PET-MAD-S 1.6 (machine-learned potential) run on BaSrBeAs2 in Cm finished: shear modulus (Hill average) = 25.41 GPa, Young's modulus (Hill average) = 62.85 GPa, highest zone-centre vibration of the computed cell = 518.2 cm⁻¹, energy of mixing from Sr2BeAs2 and Ba2BeAs2 in the Cmc21 structure = 8.328 meV/atom, Poisson's ratio (Hill average) = 0.237, longitudinal speed of sound in a polycrystal = 4.081 km/s
GGA-PBEsol run on Rb2AgRhF6 in Fm-3m finished: lowest optical phonon at the zone centre (negative if imaginary) = -27.60 cm⁻¹
GAM run on CoGe2 in Pnnm, in the IrGe2 lattice (remark: doubtful) finished: spin polarisation near the Fermi level = 12.51 %
r²SCAN+rVV10 run on Na2RuCl6 in R-3 finished: largest spin moment on one atom = 1.422 μB
MACE-MPA-0 (machine-learned potential) run on GaB2Sb3 in Imm2 finished: formation energy = 0.28 eV/atom
r²SCAN run on TlScF6 in R-3 finished: density = 4.928 g/cm³, mean distance to the nearest neighbour = 2.037 Å, shortest distance from F to its first shell of neighbours = 2.018 Å, longest distance from F to its first shell of neighbours = 2.165 Å
HSE run on SrScZn4 in Pmmm finished: calculated band gap = 0.00 eV
r²SCAN run on ScBiO4 in Cmmm finished: transverse speed of sound in a polycrystal = 3.393 km/s, elastic Debye temperature = 479.9 K
TASK run on MgTa2O6 in P42/mnm, +3% biaxial strain in the (001) plane, other dimensions held finished: calculated band gap = 3.80 eV [lab value: MgTa2O6 (P42/mnm): optical gap 4.28 eV (at an unstated temperature, from the absorption edge in transmission, on a single crystal)]
AM05 run on Zr2N2Te in P6_3/mmc, under 10 GPa pressure finished: volume = 15.3 Å³/atom
r²SCAN run on Au5Pd in R32 (remark: without LO-TO splitting) finished: highest zone-center phonon = 148 cm-1
GGA-PBEsol run on ScGe2TaO6 in Amm2 finished: hole mass (harmonic mean over directions) = 0.800 m_e, shear modulus (Hill average) = 35.85 GPa, Young's modulus (Hill average) = 97.03 GPa, Poisson's ratio (Hill average) = 0.353, longitudinal speed of sound in a polycrystal = 5.191 km/s